{"formula": "CaCuNiSi₂", "sg": "No. 119", "xc": "MS-B86bl", "computed energy gap [eV]": 0.0}
{"formula": "K2Te", "sg": "Fm-3m", "case": "+1.5% uniaxial strain along [001]", "xc": "WC", "computed energy gap [eV]": 2.3}
{"formula": "B₂Ga₄PSb₅", "sg": "No. 156", "xc": "GGA-PBEsol", "computed energy gap [eV]": 0.0}
{"formula": "zincblende boron arsenide", "case": "+0.8% uniaxial strain along [110]", "xc": "MS2", "computed energy gap [eV]": 1.5, "experimental value": "unstrained BAs (cubic (zinc blende), F-43m): band gap 1.82 eV (single crystal, 300 K, UV-visible absorption)"}
{"formula": "zinc silicate (Zn₂SiO₄)", "sg": "No. 122", "xc": "HLE17", "computed energy gap [eV]": 4.1, "experimental value": "Zn2SiO4 (willemite, R-3): band gap 5.4 eV"}
{"formula": "ordered In₀.₇₅Al₀.₂₅As", "sg": "No. 115", "xc": "WC", "remark": "doubtful: the gap is so narrow that the bands may be crossed or inverted", "computed energy gap [eV]": 0.0}
{"formula": "SrAg2GeS4", "sg": "I222", "xc": "MGGAC", "computed energy gap [eV]": 1.0, "experimental value": "SrAg2GeS4 (tetragonal Ag2BaGeS4 type, I-42m): band gap 1.73 eV (powder, diffuse reflectance)"}
{"formula": "KRbCa2AsSb", "sg": "P4mm", "xc": "QSGW", "computed energy gap [eV]": 2.6}
{"formula": "ordered Rb₁.₅Na₁.₅As", "sg": "No. 166", "xc": "N12-SX", "computed energy gap [eV]": 0.5}
{"formula": "In5N4As", "sg": "Imm2", "xc": "SG4", "computed energy gap [eV]": 0.0}
{"formula": "LuP₃YZr", "sg": "No. 63", "xc": "HISS", "computed energy gap [eV]": 0.0}
{"formula": "Cd₂Pb₂SSe₃", "sg": "No. 156", "xc": "HSE06", "computed energy gap [eV]": 1.7}
{"formula": "La2Ru4ZnGe3", "sg": "P-4m2", "xc": "GGA-PBEsol", "computed energy gap [eV]": 0.0}
{"formula": "AgAl₅", "sg": "No. 164", "xc": "r2SCAN+SOC", "computed energy gap [eV]": 0.0}
{"formula": "In2BN2P", "sg": "Imm2", "xc": "HSE06", "computed energy gap [eV]": 0.8}
{"formula": "silicon carbide (SiC)", "sg": "No. 44", "xc": "HSE06", "computed energy gap [eV]": 1.2, "experimental value": "SiC (α (mainly 6H), P63mc): band gap 2.86 eV (298 K)"}